compound, space group, experiment, method, remark, result
NaPt₂Ga₂, "P4/mbm, No. 127", -, r2SCAN, -, real part of the dielectric constant at a wavelength of 633 nm -4.3; ε_2 at 633 nm 9.9
ScZrIr₂Ga₄, "Amm2, No. 38", -, r2SCAN, -, PDOS(E_F) of scandium 3d orbitals per eV per atom of Sc 0.77; PDOS(E_F) of zirconium 4d orbitals per eV per atom of Zr 0.97; PDOS(E_F) of iridium 5d orbitals per eV per atom of Ir 0.49; PDOS(E_F) of gallium 4s orbitals per eV per atom of Ga 0.027; PDOS(E_F) of gallium 4p orbitals per eV per atom of Ga 0.30
La₂MgAg₄Ga₃, "P-4m2, No. 115", -, r2SCAN, -, number of electrons in occupied 5d states per La atom 2.1; DOS-weighted average of E − E_F over occupied La 5d states -1.93 eV; number of electrons in occupied 4f states per La atom 0.1; DOS-weighted average of E − E_F over occupied La 4f states -1.48 eV; number of electrons in occupied 4d states per Ag atom 9.7; DOS-weighted average of E − E_F over occupied Ag 4d states -5.22 eV
AuTeSe, "P2/c, No. 13", -, r²SCAN+rVV10, -, DOS(E_F) (with SOC) 0.19 per eV per atom
CdSeO₃·H₂O, "Pnma, No. 62", -, r²SCAN+rVV10, -, 11 component of the elastic stiffness tensor in Voigt notation 29.1 GPa; 12 component of the elastic stiffness tensor in Voigt notation 14.2 GPa; 13 component of the elastic stiffness tensor in Voigt notation 21.1 GPa; 22 component of the elastic stiffness tensor in Voigt notation 79.0 GPa; 23 component of the elastic stiffness tensor in Voigt notation 29.4 GPa; 33 component of the elastic stiffness tensor in Voigt notation 86.9 GPa
C14H16FeN2O6, P21/c, -, r²SCAN+rVV10, -, V/N 8.9 Å³/atom
Li₃Tm₃ZrS₈, "R-3m, No. 166", -, r2SCAN, -, V/N 20.8 Å³/atom
olivine-type NaErGeO₄, -, -, r2SCAN, -, 11 component of the elastic stiffness tensor in Voigt notation 178 GPa; 12 component of the elastic stiffness tensor in Voigt notation 65.4 GPa; 13 component of the elastic stiffness tensor in Voigt notation 74.9 GPa; 22 component of the elastic stiffness tensor in Voigt notation 162 GPa; 23 component of the elastic stiffness tensor in Voigt notation 60.0 GPa; 33 component of the elastic stiffness tensor in Voigt notation 176 GPa
Sr₃Zn₄Si₄, "Immm, No. 71", -, r2SCAN, "metallic, and in good metals electrons carry most of the heat", B/G 1.31; longitudinal sound velocity 5.29 km/s; shear wave velocity 3.25 km/s; Debye-averaged speed of sound 3.59 km/s; Debye temperature 385 K; minimal lattice thermal conductivity (k_min) 0.85 W/m-K
Ti₅MoAl₂, "I4/mmm, No. 139", -, r2SCAN, -, Fermi-level density of states 0.47 per eV per atom
U2W3Si4, P21/c, -, r2SCAN, -, 46 component of the elastic stiffness tensor in Voigt notation -3.5 GPa
CsSrGaS3, Cmcm, -, r²SCAN+rVV10, -, electron effective mass 0.43 mₑ
beta-mercuric peroxide, -, -, r²SCAN+rVV10, -, number of electrons in occupied 5d states per Hg atom 9.8; mean energy of the filled mercury 5d states measured from the valence band edge -6.42 eV; number of electrons in occupied 2p states per O atom 4.5; mean energy of the filled oxygen 2p states measured from the valence band edge -4.62 eV
Sr3P4O13, P-1, -, r2SCAN, -, number of electrons in occupied 3p states per P atom 1.1; mean energy of the filled phosphorus 3p states measured from the valence band edge -5.29 eV; number of electrons in occupied 2p states per O atom 5.1; mean energy of the filled oxygen 2p states measured from the valence band edge -2.64 eV
C3H7Br2NO2Pb, P21/c, -, r²SCAN+rVV10, -, nearest-neighbour N–H distance 1.03 angstrom; nearest-neighbour H–C distance 1.09 angstrom; nearest-neighbour C–O distance 1.27 angstrom; nearest-neighbour H–Br distance 2.41 angstrom; nearest-neighbour Pb–O distance 2.57 angstrom
Ca₄Zn₃, "R-3m, No. 166", -, r2SCAN, -, "resistivity × MFP, worst axis 29.1 ×10⁻¹⁶ Ω m²"
C₁₃H₁₃ClO₅, "C2, No. 5", -, r²SCAN+rVV10, -, electric field gradient (EFG) V_zz at chlorine nuclei 33.1 ×10²¹ V/m²; chlorine electric field gradient (EFG) asymmetry parameter 0.03; magnitude of C_Q(Cl) 65.3 MHz; highest zero-field quadrupole resonance frequency of the Cl nuclei 32.7 MHz
BaMgPdZn₂, "Imm2, No. 44", -, r2SCAN, -, R at λ = 450 nm 61 %; R at λ = 550 nm 66 %; R at λ = 633 nm 68 %; R at λ = 650 nm 70 %
Y₂MgGeO₆, "R-3, No. 148", -, r2SCAN, -, enthalpy of formation -3.09 eV per atom
PaHCl, R-3m, -, r²SCAN+rVV10, -, magnitude of the Pa spin magnetic moment with spin-orbit coupling 0.44 μB; total spin moment (SOC included) 0.81 μB per formula unit
Ba₃Sr₅Mo₈O₂₄, "P222, No. 16", -, r²SCAN+U, -, electron effective mass for density of states calculations 5.5 mₑ; effective density of states in the conduction band at 300 K 3.2e+20 cm⁻³; separation between the lowest conduction band and the next one of the same spin 0.00 eV; hole eff. mass 1.6 mₑ; m_h* (DOS) 3.0 mₑ; valence-band effective DOS at 300 K 1.3e+20 cm⁻³
EuPtAs, "I4₁md, No. 109", -, r2SCAN, "metallic, and in good metals electrons carry most of the heat", B/G 2.67; longitudinal sound velocity 3.71 km/s; shear wave velocity 1.85 km/s; Debye-averaged speed of sound 2.08 km/s; Debye temperature 220 K; minimal lattice thermal conductivity (k_min) 0.52 W/m-K
BaZnS₂, "Pnma, No. 62", -, r²SCAN+rVV10 shifted to the HSE06 gap, -, refractive index along the a axis at 589 nm 2.35; real part of the refractive index for E ∥ b at 589 nm 2.41; refractive index along the c axis at 589 nm 2.39
HfWSi, "Pnma, No. 62", -, r2SCAN, -, DOS(E_F) (with SOC) 0.33 per eV per atom; SOC-corrected cohesive energy 6.75 eV per atom
HfNb₃Co₈, "R3m, No. 160", -, r2SCAN, -, "free-carrier plasma frequency 2.61 eV; rms band velocity at the Fermi level 2.23 ×10⁵ m/s; product of resistivity and mean free path 17.4 ×10⁻¹⁶ Ω m²; ħω_p,min 2.35 eV; max. plasma freq. 2.72 eV; product of resistivity and electron mean free path along the most favourable axis 16.1 ×10⁻¹⁶ Ω m²"
DyVO₄ (dysprosium orthovanadate), "I4₁/amd, No. 141", volume 13.42 Å³/atom (diffraction), r2SCAN, -, V/N 13.2 Å³/atom
ZnHf₃N₂, "P6₃/mmc, No. 194", -, r2SCAN, -, 11 component of the elastic stiffness tensor in Voigt notation 338 GPa; 12 component of the elastic stiffness tensor in Voigt notation 79.2 GPa; 13 component of the elastic stiffness tensor in Voigt notation 140 GPa; 33 component of the elastic stiffness tensor in Voigt notation 245 GPa; 44 component of the elastic stiffness tensor in Voigt notation 98.4 GPa
ZrFe₄Pt, "F-43m, No. 216", -, r²SCAN + spin-orbit coupling, -, m_orb(Zr) for M ∥ a -0.030 μB; m_orb(Fe) for M ∥ a 0.056 μB; m_orb(Pt) for M ∥ a 0.117 μB
CaCuSn, Imm2, -, r2SCAN, -, "free-carrier plasma frequency 3.11 eV; rms band velocity at the Fermi level 4.96 ×10⁵ m/s; product of resistivity and mean free path 27.5 ×10⁻¹⁶ Ω m²; ħω_p,min 2.30 eV; max. plasma freq. 4.05 eV; product of resistivity and electron mean free path along the most favourable axis 16.1 ×10⁻¹⁶ Ω m²"
GdPt2, Fd-3m, -, r2SCAN, -, modulus of rigidity 77.9 GPa; Young's modulus of elasticity 203 GPa; Poisson coefficient 0.31; mass density 16.1 g/cm3; hydrostatic bulk modulus 175 GPa; universal anisotropy index A^U 0.25
CsNiS, "C2/m, No. 12", -, r²SCAN+rVV10, -, imaginary part of the dielectric constant due to interband transitions at 0.5 eV 2.3; imaginary part of the dielectric constant due to interband transitions at 0.75 eV 6.6; imaginary part of the dielectric constant due to interband transitions at 1 eV 2.2; imaginary part of the dielectric constant due to interband transitions at 1.25 eV 1.1; imaginary part of the dielectric constant due to interband transitions at 1.5 eV 1.4; imaginary part of the dielectric constant due to interband transitions at 2 eV 0.92
Na2V(CO3)(PO4), P21, -, HSE06, -, calculated band-gap energy 3.28 eV